Simulation summary

Calculations on rock salt scandium(III) nitride (space group Fm-3m, #225) with MACE-MPA-0 (machine-learned potential) yield an incompressibility of 191 GPa. When it is measured, the bulk modulus is 221 GPa (powder, synchrotron XRD in a diamond anvil cell to 53.9 GPa). Calculations on MoW2GeSi5 (space group Cm, #8) with PET-MAD-S 1.6 (machine-learned potential) yield an incompressibility of 192 GPa. Calculations on Ge3Sn3P5N3 (space group P-6) with PET-MAD-S 1.6 (machine-learned potential) yield an incompressibility of 47 GPa. Calculations on Al2InGa3N6 (space group C2/m) with r2SCAN+D3(BJ) yield an incompressibility of 245 GPa. Calculations on InGa5P6 (space group P3m1) with SevenNet-l3i5+D3(BJ) (machine-learned potential) yield an incompressibility of 73 GPa. With SevenNet-0 (machine-learned potential), we obtain for HfTi4N5 (space group Immm) an incompressibility of 286 GPa. Calculations on Al4GaInN6 (space group Cm, #8) with PBEsol yield an incompressibility of 186 GPa. With MACE-MPA-0 (machine-learned potential), we obtain for ordered Cd0.4Hg0.6Se0.4Te0.6 (space group Imm2, #44) an incompressibility of 36 GPa. With PBEsol, we obtain for AlCuAg (space group P3m1, #156) an incompressibility of 121 GPa. With MACE-MPA-0 (machine-learned potential), we obtain for LiNa2N3C3O3 (space group Cm, #8) (remark: doubtful: the cell is unstable against strain in DFT) an incompressibility of 26 GPa. Calculations on AlTi2Hf2N3 (space group P63/mmc, #194) with SevenNet-l3i5 (machine-learned potential) yield an incompressibility of 186 GPa. Calculations on RuNiSi2 (space group P21) with PBEsol yield an incompressibility of 232 GPa.